Computed values

* VIr2Rh (space group P4/mmm), +2% biaxial strain in the (110) plane: DFT (PBEsol) (remark: without LO-TO splitting) highest optical phonon frequency at Γ 204 cm^-1
* trigonal strontium europium copper arsenide (SrEuCu₂As₂) (space group P3̄m1): PET-OMat-S (machine-learned potential) (remark: without LO-TO splitting) highest optical phonon frequency at Γ 204 cm^-1
* cubic V-Pt compound VPt₃ (space group Pm3̄m): CHGNet 0.3.0 (machine-learned potential) (remark: without LO-TO splitting) highest optical phonon frequency at Γ 130 cm^-1
* orthorhombic BaTiO₃, [100], [001] shear strain component = +3.38%: DFT (PBEsol) (remark: without LO-TO splitting) highest optical phonon frequency at Γ 535 cm^-1 [experiment: unstrained BaTiO3 (Amm2): highest zone-centre phonon = 532 cm⁻¹ (Raman scattering)]
* tetragonal Ag-Cu compound Ag₅Cu (space group P4/mmm): DFT (PBEsol) (remark: without LO-TO splitting) highest optical phonon frequency at Γ 199 cm^-1
* MgCd7SSe7 (space group P3m1): PET-OMAD-S+D3(BJ) (machine-learned potential) (remark: without LO-TO splitting) highest optical phonon frequency at Γ 307 cm^-1
* Ba2PbF6 (space group Immm), -0.8% biaxial strain in the (010) plane: optB88-vdW (remark: without LO-TO splitting) highest optical phonon frequency at Γ 320 cm^-1
* rhombohedral hafnium mercury telluride (HfHgTe₂) (space group R3̄m): PET-OMAD-S (machine-learned potential) (remark: without LO-TO splitting) highest optical phonon frequency at Γ 189 cm^-1
* tetragonal cobalt palladium copper nitride (CoPdCu₂N) (space group P4/mmm), (001) in-plane biaxial strain of -1.5%: r2SCAN meta-GGA (remark: without LO-TO splitting) highest optical phonon frequency at Γ 613 cm^-1
* orthorhombic rubidium gold hafnium sulfide (Rb₂Au₂HfS₄) (space group C222): HSE06 hybrid DFT (remark: without LO-TO splitting) highest optical phonon frequency at Γ 364 cm^-1
* chalcopyrite ZnSiSb₂: r2SCAN meta-GGA (remark: without LO-TO splitting) highest optical phonon frequency at Γ 341 cm^-1
* orthorhombic Zr-Mo-Al-Ga compound Zr₄Mo₄Al₃Ga (space group Amm2): DFT (PBEsol) (remark: without LO-TO splitting) highest optical phonon frequency at Γ 366 cm^-1